formula & space group & method & remark & ΔHf [eV atom⁻¹] & observed \\
\hline
orthorhombic ordered Al0.75In0.25P0.5As0.5 & Fmm2 & GGA-PBEsol & - & -0.4 & - \\
orthorhombic CaCu2O3 & Pmmn & MACE-MPA-0 (machine-learned potential) & - & -1.5 & - \\
AlB2-type MgB2 & - & SevenNet-0 (machine-learned potential) & - & -0.2 & formation enthalpy -13.3 kcal/mol (298 K) \\
wurtzite AlP & P63mc & GGA-PBEsol & - & -0.6 & AlP (F-43m): formation enthalpy -166.5 kJ/mol, or -0.8628 eV/atom (single crystal, 298 K) \\
monoclinic ordered Hf0.5Ti0.5O2 & P2/c & MACE-MPA-0+D3(BJ) (machine-learned potential) & - & -3.5 & HfTiO4 (orthorhombic alpha-PbO2 type, disordered, Pbcn): formation enthalpy -2034 kJ/mol (powder, 298 K, oxide-melt solution calorimetry with tabulated oxide enthalpies) \\
α-quartz GeO2 & P3121 & SevenNet-l3i5+D3(BJ) (machine-learned potential) & - & -1.7 & formation enthalpy -551 kJ/mol (hexagonal, 298 K) \\
rhombohedral LiFe6Si4 & R-3m & PW91 & doubtful: it includes the strain energy of another functional's geometry & -0.4 & - \\
Ni2PAs & P-6m2 & GGA-PBE & doubtful: it includes the strain energy of another functional's geometry & -0.2 & - \\
trigonal TiCoGe & P31m & GGA-PBE & - & -0.6 & - \\
monoclinic In6Al & C2/m & r²SCAN & doubtful: it relaxed to a cell whose proportions differ from the given one's by over 8% & 0.1 & - \\
Ga3AsP2 & Cc & GGA-PBE & - & -0.4 & - \\
WSnTe4 & Imma & LAK & doubtful: it includes the strain energy of another functional's geometry & 0.1 & - \\